Computed values

Formula; Symmetry; Case; observed; Functional; Remark; Result
MgTaCo2; Fm-3m; on the lattice of MgZrCo2; -; r2SCAN+SOC; -; "electronic density of states near the Fermi level (within about 0.2 eV) 0.390 states/eV per atom; highest spin magnetic moment among all atomic sites 0.936 μB; maximum absolute m_orb over all atomic sites 0.035 μB"
hafnium silicate; F-43m; -; HfSiO4 (I41/amd): highest zone-centre phonon = 1018 cm⁻¹ (Raman spectroscopy); SevenNet-l3i5 (machine-learned potential); without LO-TO splitting; highest Γ-point phonon frequency 1053 1/cm
intermetallic Ti8NiZn3; P4/mmm; -; -; PET-OMat-S (machine-learned potential); -; ΔE_f -0.21 eV/atom
SrMg5P4; P-3m1; -; -; HSE06; -; "unit cell dimension a 4.215 Å; c-axis lattice parameter 13.75 Å; density ρ 2.614 g cm⁻³; average distance from each atom to its closest neighbor 2.640 Å; minimum distance from P to its nearest neighbors 2.551 Å; maximum first-shell bond length around phosphorus 2.864 Å"
C26H18Se2; P-1; -; -; r2SCAN+rVV10; doubtful; average electron effective mass 7.36 m_e
ordered Sr0.2Ca0.8Ag; P4/mmm; (001)-plane biaxial strain: -0.5%; -; r2SCAN+SOC; -; electronic density of states near the Fermi level (within about 0.2 eV) 0.683 states/eV per atom
Sc4AsTeSeS; P2/m; in the Sc4SbTeSeS lattice; -; HSE06; -; electronic density of states near the Fermi level (within about 0.2 eV) 0.395 states/eV per atom
ordered RbK0.25Na0.25Li0.5Te; I-42m; -; -; PBEsol; doubtful; harmonic average of the effective mass of holes over crystal directions 1.103 m_e
GaSiO3; P-31m; shear strain of +1.5% between the [1-100] and [0001] directions; -; BLYP; -; calculated smallest valence-to-conduction band gap at the same k-point 3.101 eV
intermetallic WOs2Ni; P4/mmm; -; -; r2SCAN; -; "elastic constant C13 270.8 GPa; elastic constant C33 496.0 GPa; elastic constant C44 228.8 GPa; Hill-averaged Poisson ratio 0.272; polycrystalline longitudinal sound velocity 5.545 km/s; aggregate shear-wave velocity V_S 3.105 km/s"
ordered ZrSSe0.75Te0.25; P3m1; -; -; r2SCAN+D3(BJ); -; atomic volume 24.7 A^3/atom
1T-TiS2; P-3m1; -; -; LDA; -; "electronic density of states near the Fermi level (within about 0.2 eV) 0.183 states/eV per atom; average Fermi velocity 2.834 10⁵ m/s"